First-principles data

1. rhombohedral GeTe, +0.8% biaxial strain in the (11-20) plane: CHGNet 0.3.0 (machine-learned potential) (remark: without LO-TO splitting) ω_max(Γ) 52 cm-1; vs experiment: unstrained GeTe (rhombohedral ferroelectric, R3m): highest zone-centre phonon 127 cm⁻¹ (Raman scattering)
2. zinc-blende CdTe (F-43m), +1% uniaxial strain along [111]: bond-order (force field) (remark: without LO-TO splitting) ω_max(Γ) 184 cm-1; vs experiment: unstrained CdTe (F-43m): highest zone-centre phonon 141 cm⁻¹ (Raman scattering)
3. 2H-WSe2: r2SCAN+rVV10 (remark: without LO-TO splitting) ω_max(Γ) 311 cm-1; vs experiment: highest zone-centre phonon 310 cm⁻¹ (resonant Raman scattering)
4. ZnSiN2 (P3m1, no. 156), -1.6% uniaxial strain along [1-100]: DFT (PBEsol) (remark: without LO-TO splitting) ω_max(Γ) 1005 cm-1
5. HgMg2SeTe2 (P3m1, no. 156): DFT (PBEsol) (remark: without LO-TO splitting) ω_max(Γ) 287 cm-1
6. Pt6HgSn (R-3m, no. 166): SevenNet-l3i5 (machine-learned potential) (remark: without LO-TO splitting) ω_max(Γ) 174 cm-1
7. SnWO5 (I4mm): PET-OMAD-S (machine-learned potential) (remark: without LO-TO splitting) ω_max(Γ) 1008 cm-1
8. half-Heusler LuNiSb, +2.4% biaxial strain in the (111) plane: MACE-MPA-0 (machine-learned potential) (remark: without LO-TO splitting) ω_max(Γ) 186 cm-1
9. GeSiO4 (Cmmm, no. 65), on the lattice of HfSiO4: DFT (PBE) (remark: without LO-TO splitting) ω_max(Γ) 682 cm-1
10. HfGeO4 (I41/a), +1.5% uniaxial strain along [110]: DFT (PBE) (remark: without LO-TO splitting) ω_max(Γ) 743 cm-1
11. Pb2ZrTiO6 (P4/mmm, no. 123), at 5 GPa: CHGNet 0.3.0 (machine-learned potential) (remark: without LO-TO splitting) ω_max(Γ) 814 cm-1
12. MgZnO2 (Cm, no. 8), at 3 GPa: MACE-MPA-0 (machine-learned potential) (remark: without LO-TO splitting) ω_max(Γ) 531 cm-1
13. Sr2AlNbO6 (P4/mmm): MACE-MPA-0 (machine-learned potential) (remark: without LO-TO splitting) ω_max(Γ) 695 cm-1
14. Zr2SeTe3 (P3m1, no. 156): PBE+D3(BJ) (remark: without LO-TO splitting) ω_max(Γ) 233 cm-1
15. BAs (F-43m, no. 216), on the lattice of BP: DFT-LDA (remark: without LO-TO splitting) ω_max(Γ) 823 cm-1; vs experiment: unstrained BAs (zinc blende, F-43m): highest zone-centre phonon 698 cm⁻¹ (single crystal, 294 K, Raman spectroscopy)
16. Sn2GeSi (R3m, no. 160): SevenNet-l3i5 (machine-learned potential) (remark: without LO-TO splitting) ω_max(Γ) 312 cm-1
17. NiCu (Pm-3m): DFT-LDA (remark: without LO-TO splitting) ω_max(Γ) 284 cm-1
18. InAlO3 (P63/mmc, no. 194): DFT (PBEsol) (remark: without LO-TO splitting) ω_max(Γ) 760 cm-1
19. AuCu2AsS4 (P-42m, no. 111): PET-MAD-S 1.6 (machine-learned potential) (remark: without LO-TO splitting) ω_max(Γ) 316 cm-1
20. HfTiZr2Se8 (I-42m, no. 121): MACE-MPA-0 (machine-learned potential) (remark: without LO-TO splitting) ω_max(Γ) 239 cm-1
21. Y4Pd4GaBi (P4/m): PET-OMAD-S (machine-learned potential) (remark: without LO-TO splitting) ω_max(Γ) 190 cm-1
22. Zn2Hg2S3Se (R3m, no. 160): Stillinger-Weber (force field) (remark: without LO-TO splitting) ω_max(Γ) 446 cm-1
23. Hf2GeSiO8 (Cmmm, no. 65): DFT (PBEsol) (remark: without LO-TO splitting) ω_max(Γ) 827 cm-1
24. Fe2Co3Pd3 (R-3m, no. 166): SevenNet-0 (machine-learned potential) (remark: without LO-TO splitting) ω_max(Γ) 228 cm-1